Simulation summary

## Co6SnGeSi (P-6)
DFT-PBE results
atomic volume: 13 Å3/atom

## Ti3ZrN4 (R-3m), +1.5% biaxial strain in the (0001) plane
DFT-PBE results
atomic volume: 10 Å3/atom

## Sc2Co3Ga9 (Cmcm)
DFT-PBE results
atomic volume: 15 Å3/atom

## Cr2W2ZrHf (Imm2)
SevenNet-0 (machine-learned potential) results
atomic volume: 17 Å3/atom

## AlScN2 (P-3m1)
PET-OMat-S (machine-learned potential) results
atomic volume: 10 Å3/atom

## InGaAlSb3 (P3m1), +1.2% uniaxial strain along [11-20]
DFT-PBEsol results
atomic volume: 31 Å3/atom

## Ta6AsP5 (P-62m), +3% uniaxial strain along [0001]
DFT-PBEsol results
atomic volume: 16 Å3/atom

## M-NbYO4, +1.5% uniaxial strain along [001]
SevenNet-0 (machine-learned potential) results
atomic volume: 13 Å3/atom
lab value: unstrained NbYO4 (C2/c): volume = 12.22 Å³/atom (diffraction)

## AlGa2Sb3 (Imm2), +3% uniaxial strain along [100]
MACE-MPA-0 (machine-learned potential) results
atomic volume: 30 Å3/atom

## In6N5P (P3m1)
PBE+D3(BJ) results
atomic volume: 17 Å3/atom

## ZnMg6O7 (R-3m), -1.5% biaxial strain in the (10-10) plane
rigid-ion Morse (force field) results
atomic volume: 9 Å3/atom

## Sn2CuCdO6 (R3)
MACE-MPA-0 (machine-learned potential) results
atomic volume: 13 Å3/atom